* Zr3NbMo2N6 (Cm): PBEsol formation energy -1.21 eV/atom
* Hf₃Zr₃Al₆C₁₀ (P3m1), at 10 GPa: PBE volume 11.6 Å³/atom
* TiSiC₂ (P3m1), +0.5% uniaxial strain along [0001]: PET-MAD-S 1.6 (machine-learned potential) lowest optical phonon at the zone centre (negative if imaginary) 233.8 cm⁻¹
* Fe₂PI (R3̄m): PET-OMat-S (machine-learned potential) shear modulus (Hill average) 42.46 GPa, Young's modulus (Hill average) 94.99 GPa, elastic constant C11 129.8 GPa, elastic constant C12 27.03 GPa, elastic constant C13 -3.99 GPa, elastic constant C33 90.05 GPa
* epsilon-tungsten hemicarbide, +3% biaxial strain in the (0001) plane: LDA density of states within about 0.2 eV of the Fermi level 0.625 states/eV per atom
* Ga₄PAs₃ (Amm2): r²SCAN+rVV10 hole mass (harmonic mean over directions) 0.151 m_e
* K₅AgTe₃ (P6̄2m): PET-MAD-S 1.6 (machine-learned potential) bulk modulus 11 GPa
* LiAlSn₂O₆ (R3), +2.4% biaxial strain in the (0001) plane: PBEsol (remark: doubtful) hole mass (harmonic mean over directions) 3.506 m_e
* CsKMgSe₂ (P4̄m2), on the lattice of CsKMgTe2: GW (G₀W₀@LDA) calculated smallest direct gap 2.029 eV
* Bi₂Te₂Se (R3̄m), -1.5% biaxial strain in the (0001) plane: PBE+D3(BJ) lattice constant a 4.234 Å, lattice constant c 30.24 Å, density 7.982 g/cm³, mean distance to the nearest neighbour 3.046 Å, shortest distance from Se to its first shell of neighbours 3.072 Å, longest distance from Se to its first shell of neighbours 3.072 Å; vs measured: unstrained Bi2Te2Se (R-3m): a = 4.281, c = 29.922 Å (powder X-ray diffraction); unstrained Bi2Te2Se (kawazulite, R-3m): density 8.08 g/cm³ (calculated from X-ray cell)
* AlGaBi₂ (P4̄m2): MACE-MPA-0 (machine-learned potential) (remark: doubtful: it relaxed to a cell whose proportions differ from the given one's by over 8%) formation energy 0.06 eV/atom
* AlB₇N₈ (Imm2), at 3 GPa: PBE+D3(BJ) longest distance from B to its first shell of neighbours 1.509 Å, change in volume -6.971 %
* Mg₂CuGeO₄ (Cm), +0.75% uniaxial strain along [001]: rev-vdW-DF2 density of states within about 0.2 eV of the Fermi level 0.332 states/eV per atom, energy relative to the unstrained cell 0.135 meV/atom, uniaxial stress, positive in tension 0.698 GPa
* anatase TiO2 (I41/amd), -1% uniaxial strain along [110]: HSEsol calculated band gap 3.56 eV; vs measured: unstrained TiO2 (anatase, I41/amd): band gap 3.2 eV
* GaAl₇As₈ (P4̄m2): r2SCAN lattice constant a 8.033 Å, lattice constant c 5.671 Å, density 3.893 g/cm³, mean distance to the nearest neighbour 2.457 Å, shortest distance from Al to its first shell of neighbours 2.456 Å, longest distance from Al to its first shell of neighbours 2.459 Å
* GaAlSe₃ (C2/m): PET-OMat-S (machine-learned potential) shear modulus (Hill average) 29.42 GPa, Young's modulus (Hill average) 74.85 GPa, Poisson's ratio (Hill average) 0.272, longitudinal speed of sound in a polycrystal 4.421 km/s, transverse speed of sound in a polycrystal 2.474 km/s, elastic Debye temperature 288.1 K